Simulation summary

According to r2SCAN meta-GGA, Al₃P₂As (I4̄m2, #119) (+0.5% biaxial strain in the (001) plane) has a calculated band gap of 1.82 eV. At the DFT (PBEsol) level, Au₂PdCuIn₂ (C2, #5) shows a mean distance from the Pd site to its 10 nearest neighbours of 2.743 Å. At the DFT (PBEsol) level, Pt3Rh (Pm-3m) (at 2 GPa) (remark: doubtful) shows a mean Fermi velocity of 3.236 10⁵ m/s. According to HSE06 hybrid DFT, Nb2Pd (Fmmm) (+1% biaxial strain in the (100) plane, other dimensions held) (remark: doubtful: differences from other cells or methods may come from unequal k-meshes, smearings or other settings; without LO-TO splitting) has a highest zone-center phonon frequency of 224 cm⁻¹. In experiments on Ba2In2O5 (Ima2), the optical gap is 2.94 eV (at an unstated temperature, by diffuse reflectance spectroscopy, on a polycrystal). According to AM05, orthorhombic Ba₂In₂O₅ has a calculated band gap of 0.99 eV. At the revPBE0+SOC level, In2Al5As4Sb3 (R3m) shows a volume of 27.4 Å³ per atom. When ZnMoO4 (P2/c) at ambient pressure is measured, the highest zone-centre phonon is 878 cm⁻¹ (powder, FT-Raman). According to DFT-LDA, ZnMoO₄ (I4₁/a, #88) (at 12 GPa) (remark: without LO-TO splitting) has a highest zone-center phonon frequency of 853 cm⁻¹. According to DFT (PBEsol), Sr₂RhGaN (P4/mmm, #123) has an elastic constant C33 of 283.5 GPa, an elastic constant C44 of 33.88 GPa, a Drude plasma energy (mean over directions) of 5.126 eV, a Drude plasma energy (in the basal plane) of 4.396 eV, a Drude plasma energy (along c) of 6.338 eV and a resistivity times mean free path, ρλ (mean over directions) of 11.73 10⁻¹⁶ Ω m². At the DFT (PBEsol) level, HP3-SiS₂ (+2.25% uniaxial strain along [110]) shows an energy relative to the unstrained cell of 0.865 meV/atom and a uniaxial stress, positive in tension of 0.579 GPa. At the DFT-LDA level, ScIrGa2 (Cmcm) shows a density of states within about 0.2 eV of the Fermi level of 0.610 states/eV per atom. Experimentally, unstrained CuAlO2 (rhombohedral delafossite, R-3m) has a highest zone-centre phonon of 767.2 cm⁻¹ (Raman spectroscopy). According to HSEsol, 2H delafossite CuAlO₂ (-0.8% biaxial strain in the (10-10) plane) (remark: without LO-TO splitting) has a highest zone-center phonon frequency of 898 cm⁻¹. At the SG4 level, KZrF₅ (Immm, #71) (-1.5% biaxial strain in the (001) plane, other dimensions held) shows an energy relative to the unstrained cell of 4.050 meV/atom and a mean in-plane stress, positive in tension of -1.663 GPa. According to DFT (PBEsol), Ir₂RhZn (Pmm2, #25) has a Poisson's ratio (Hill average) of 0.313, a longitudinal speed of sound in a polycrystal of 5.113 km/s, a transverse speed of sound in a polycrystal of 2.670 km/s and an elastic Debye temperature of 371.4 K. At the HSE12s+SOC level, CsCl-type PdLi (Pm3̄m, #221) (remark: without LO-TO splitting) shows a highest zone-center phonon frequency of 354 cm⁻¹. At the AM05 level, Ta2W2MoN5 (P3m1) (+0.8% uniaxial strain along [0001]) shows a volume of 10.3 Å³ per atom. At the HSE06 hybrid DFT level, InLaTe2 (R3m) shows a calculated band gap of 0.93 eV.